Computed values

formula & space group & method & atomic volume [Å³ per atom] & experiment \\
\hline
KSn$_{4}$(PO$_{4}$)$_{3}$ & R3c, #161 & DFT-r2SCAN & 17.1 & volume 16.74 Å³/atom (293 K, diffraction) \\
Rb$_{4}$SnSiSe$_{6}$ & P1, #1 & r²SCAN+rVV10 & 34.2 & - \\
HfPd$_{6}$Au$_{2}$ & P4$_{2}$/mnm, #136 & DFT-r2SCAN & 15.9 & - \\
KSrCuBr$_{4}$ & P2$_{1}$/m, #11 & r²SCAN+rVV10 & 29.6 & - \\
Ru$_{3}$Al$_{2}$Si & Cmmm, #65 & DFT-r2SCAN & 12.9 & - \\
Ti$_{6}$PdBi & Pm$\bar{3}$, #200 & DFT-r2SCAN & 17.3 & - \\
A15 Cr$_{3}$Si & - & DFT-r2SCAN & 11.5 & volume 11.81 Å³/atom (diffraction) \\
Ni$_{2}$IrPt$_{2}$ & R$\bar{3}$m, #166 & DFT-r2SCAN & 13.5 & - \\
NaNi(SO$_{4}$)$_{2}$ & P$\bar{3}$, #147 & r²SCAN+U & 11.8 & - \\
CmAtBr2 & C2/m & r²SCAN+rVV10 & 40.3 & - \\
Co$_{2}$IrNb$_{4}$Se$_{12}$ & C2/m, #12 & r²SCAN+rVV10 & 21.1 & - \\
Na2LiPaS4 & P2/m & DFT-r2SCAN & 21.7 & - \\